Computed values

crystal, space group, system, method, remark, top zone-centre optical mode [cm⁻¹], experiment
LiAg2Al, Fm-3m, -, PET-OMAD-S (machine-learned potential), without LO-TO splitting, 366, -
ZrTi₂TaN₄, No. 99, -, PBEsol, without LO-TO splitting, 618, -
Be, No. 194, P = 2.5 GPa, PBEsol, without LO-TO splitting, 713, -
InGa₂AlAs₄, No. 111, -, PET-OMAD-S (machine-learned potential), without LO-TO splitting, 338, -
CoAs, P63/mmc, -, PET-OMAD-S (machine-learned potential), without LO-TO splitting, 322, -
TiSiO₄, No. 119, uniaxial strain ε = -1.2% along [110], PBEsol, without LO-TO splitting, 811, -
alpha-Sn, Fd-3m, "+2% uniaxial strain along [111], other dimensions held", PBEsol, without LO-TO splitting, 178, "Sn (alpha-Sn, diamond structure, Fd-3m): highest zone-centre phonon 197 cm⁻¹ (film, Raman spectroscopy)"
LiAg, No. 221, lattice fixed to that of MgAg, PBE+D3(BJ), without LO-TO splitting, 271, -
CaGaO, No. 129, -, SevenNet-l3i5 (machine-learned potential), without LO-TO splitting, 447, -
Au₂InSn, No. 187, -, PBEsol, doubtful; without LO-TO splitting, 158, -
Co2P, Fm-3m, -, SevenNet-0 (machine-learned potential), without LO-TO splitting, 341, -
TiAg₂Al, No. 99, -, r2SCAN, without LO-TO splitting, 308, -
Pt₂CuAg, No. 123, -, MACE-MPA-0 (machine-learned potential), without LO-TO splitting, 181, -
monoclinic ZrO₂, No. 14, -, PET-OMAD-S (machine-learned potential), without LO-TO splitting, 725, "highest zone-centre phonon 753 cm⁻¹ (monoclinic, powder, Raman spectroscopy)"
Pt₂Ge₃, No. 164, -, PET-OMAD-S (machine-learned potential), without LO-TO splitting, 192, -
D022 VAl3, I4/mmm, -1.6% uniaxial strain along [110], MACE-MPA-0 (machine-learned potential), without LO-TO splitting, 355, -
rocksalt TiC, No. 225, +3.38% shear deformation between [110] and [001], PBEsol, without LO-TO splitting, 557, -
LiRhO2, R-3m, -, PBE, without LO-TO splitting, 832, -
ScAlN2, R-3m, -, PBEsol, without LO-TO splitting, 681, -
theta-TaN, -, -, PET-OMAD-S (machine-learned potential), without LO-TO splitting, 534, -
L11 PtCu, -, -, PBE, without LO-TO splitting, 242, -
KZnP, No. 194, -, PET-OMAD-S (machine-learned potential), without LO-TO splitting, 322, -
3C-SiC, -, -, PBEsol, without LO-TO splitting, 786, "highest zone-centre phonon 797.5 cm⁻¹ (3C (zinc blende), 292 K, FTIR reflectance)"
TiNiGe half-Heusler, -, -, PET-OMAD-S (machine-learned potential), without LO-TO splitting, 286, -